| Formula | Space group | Case | Functional | Result | measured |
|---|---|---|---|---|---|
| Al$_{2}$PbO$_{4}$ | Ama2 | - | r²SCAN | mean atomic volume 14.1 Å^3/atom | volume = 14.14 Å³/atom (diffraction) |
| AlFeGe | I4mm | - | r²SCAN | hyperbolic bandwidth 0.20 eV; chroma 1; L* 77; redness (a*) 0.00; b* -1; smallest principal plasma frequency ħω_p 1.76 eV | - |
| NaAg3Ni2O6 | R-3c | - | r²SCAN | bulk modulus 146 GPa | - |
| W$_{2}$ZrN$_{4}$ | Pbcn | - | r²SCAN | net magnetic moment μ 0.00 μB/atom | - |
| Cd$_{2}$SeS | P$\bar{4}$m2 | temperature: 300 | Boltzmann equation in the hybrid HSE06 | average lattice thermal conductivity at 300 K (HSE06) 11.7 W/mK; lattice contribution to the thermal conductivity at 300 K, minimized over direction (Boltzmann equation, HSE06 hybrid functional) 11.56 W/mK; κ$_{L}$ anisotropy (max/min) at 300 K from the HSE06 phonon BTE 1.02; mean ratio of phonon linewidth to phonon frequency at 300 K from the Boltzmann equation with HSE06 force constants 2.23 %; off-diagonal share of the lattice thermal conductivity at 300 K in an HSE06 BTE calculation 0.50 % | - |
| CaB$_{2}$C$_{14}$ | Imm2 | - | r²SCAN | E$_{form}$ -0.07 eV atom⁻¹ | - |
| SmNi2Si2 | I4/mmm | - | PBEsol | density 7.19 g cm⁻³; ΔE vs. competing phases -52 meV per atom; total DOS at the Fermi energy 0.65 per eV per atom | - |
| TlCs$_{2}$As$_{3}$P$_{4}$ | Cmc2$_{1}$ | - | r2SCAN+rVV10 | E$_{form}$ -0.34 eV atom⁻¹ | - |
| Be$_{2}$CuBS$_{4}$ | I$\bar{4}$ | temperature: 300 | HSE06 | HSE06 BTE lattice thermal conductivity κ$_{L}$ in the best-conducting direction at 300 K 23.82 W/mK; isotopically pure mean κ$_{L}$ at 300 K (HSE06, BTE) 23.32 W/mK; proportion of heat-carrying phonon scattering due to 4-phonon interactions at 300 K (Peierls-Boltzmann equation, HSE06 hybrid functional) 6.4 %; HSE06 BTE mean free path Λ$_{50}$ at 50% thermal conductivity accumulation at 300 K 470.5 nm; HSE06 lattice thermal conductivity in the a direction at 300 K from the phonon BTE 23.82 W/mK; lattice thermal conductivity along the b axis at 300 K from the Boltzmann transport equation with HSE06 23.82 W/mK | - |
| TaKO$_{3}$ | Pm$\bar{3}$m | - | Meep, on r2SCAN with the gap of HSE06 | WGP extinction ratio at 193 nm 45.5 dB; wire-grid transmittance T at λ = 193 nm 28 % | - |
| VRb$_{2}$CsTe$_{4}$ | Pnma | temperature: 300 | Boltzmann equation in r2SCAN+rVV10 | isotropic average of the lattice thermal conductivity tensor at 300 K (Boltzmann transport, r2SCAN meta-GGA) 0.27 W/mK; lattice contribution to the thermal conductivity along the least conducting axis at 300 K, calculated by solving the BTE with the r²SCAN functional 0.27 W/mK; lattice thermal conductivity anisotropy ratio κ$_{max}$/κ$_{min}$ at 300 K (BTE, r2SCAN) 1.07; r2SCAN+vdW average phonon linewidth-to-frequency ratio at 300 K 5.3 %; wave-like tunneling fraction of the lattice thermal conductivity at 300 K from r2SCAN with van der Waals corrections 39 % | - |
| sulvanite NbCu$_{3}$Te$_{4}$ | - | temperature: 600, bands: hse06, carriers: electrons, doping: 19 | strained cells' stresses (r2SCAN) | P-wave modulus (AMSET input) 65 GPa | - |
| Rh$_{2}$Cr$_{3}$O$_{12}$ | P2$_{1}$/c | - | r2SCAN+U | net magnetic moment μ 0.00 μB/atom | - |
| VO2 | P21/c | - | r²SCAN | density 4.72 g cm⁻³; ΔE vs. competing phases 14 meV per atom; cohesive energy 6.07 eV atom⁻¹; total DOS at the Fermi energy 0.22 per eV per atom | VO2 (monoclinic, P21/c): cohesive energy = 5.9241 eV per atom (0 K); VO2 (C4 (rutile type), P42/mnm): density = 4.65 g/cm³ |
| BaMgPt2O6 | P-31m | temperature: 300 | Boltzmann equation in PET-MAD, on a structure that the potential relaxed and DFT didn't | fractional contribution of the wave-like channel to κ$_{ph}$ at T = 300 K from the BTE using a machine-learning potential (MLP) 2.99 %; Γ$_{4ph}$/Γ$_{total}$ of heat-carrying modes (300 K, BTE, ML potential) 5.4 %; phonon mean free path at which the normalized cumulative κ$_{L}$ reaches 0.5 (BTE with an MLFF, T = 300 K) 18.1 nm; lattice contribution to the a-axis thermal conductivity at 300 K (MLFF + BTE) 9.27 W/mK; lattice thermal conductivity κ$_{b}$ at 300 K from BTE calculations with an ML potential 9.27 W/mK; c-axis phonon thermal conductivity κ$_{ph}$ at T = 300 K (Boltzmann transport equation, MLFF) 1.70 W/mK | - |
| SnPdS | P2$_{1}$3 | - | r2SCAN+rVV10 | E$_{form}$ -0.57 eV atom⁻¹ | - |
| HfAlMn$_{2}$SiN$_{5}$ | P2$_{1}$ | - | r²SCAN | net magnetic moment μ 0.00 μB/atom | - |
| PdRh$_{2}$Si | Pnma | spin-orbit: if heavy | r²SCAN | ρ$_{ph}$(300 K) along the best-conducting direction (r2SCAN, SOC-corrected where applicable) 26.28 uOhm cm; resistivity anisotropy ρ$_{max}$/ρ$_{min}$ (r2SCAN, with any spin-orbit correction) 1.25; electrical resistivity due to phonon scattering at 77 K in the Ziman approximation, using r2SCAN with any correction for spin-orbit interaction 4.46 uOhm cm; d ln ρ$_{e}$-ph/dT at T = 300 K (r2SCAN, SOC-corrected where applicable) 0.365 % per K; r2SCAN Drude scattering time τ of electrons at 300 K, including any SOC correction 14.6 fs; ω$_{p}$ (r2SCAN + SOC correction, if any) 3.43 eV | - |
| GaO | Imm2 | - | r²SCAN | r2SCAN electronic dielectric constant 4.10 | - |
| Mo$_{8}$BS$_{16}$Br$_{3}$ | R32 | - | HSE06 | calculated energy band gap 1.66 eV | - |
| Ba4Ca2NdAgHf8O24 | Pm | - | Boltzmann equation in r2SCAN | coherence fraction κ$_{C}$/(κ$_{P}$ + κ$_{C}$) at 300 K from r2SCAN BTE calculations 43.99 %; lattice thermal conductivity anisotropy ratio κ$_{max}$/κ$_{min}$ at 300 K (BTE, r2SCAN) 1.19; lattice contribution to the thermal conductivity along the least conducting axis at 300 K, calculated by solving the BTE with the r²SCAN functional 1.52 W/mK; average frequency-normalised phonon broadening at 300 K at the r2SCAN level 4.3 %; orientationally averaged κ$_{lat}$ at 300 K from r2SCAN 1.7 W/mK | - |
| cubic Ti$_{2}$C | - | - | r²SCAN | bulk modulus 148 GPa | - |
| ZrTc2 | P63/mmc | - | r²SCAN | mean atomic volume 17.0 Å^3/atom | volume = 17.01 Å³/atom (diffraction) |
| wurtzite GeC | P6$_{3}$mc | temperature: 300 | r²SCAN | lattice thermal conductivity along the most conductive direction at 300 K (BTE, r2SCAN) 241.54 W/mK; mean κ$_{lat}$ at 300 K with no phonon–isotope scattering (r2SCAN phonon BTE) 935.16 W/mK; r2SCAN BTE 4ph share of heat-carrying phonon scattering at T = 300 K 1.8 %; thermal-conductivity-weighted median phonon mean free path at 300 K from r2SCAN BTE calculations 398.2 nm; κ$_{ph}$,a (300 K, r2SCAN BTE) 241.54 W/mK; BTE-calculated b-direction phonon thermal conductivity κ$_{ph}$ at 300 K in r2SCAN 241.54 W/mK | - |